Simulation summary

Crystal	Symmetry	Method	Atomic volume [Å^3/atom]	measured
zinc telluride (ZnTe)	P6_222	PET-OMAD-S (machine-learned potential)	25.2	ZnTe (F-43m): volume = 28.22 Å³/atom (diffraction)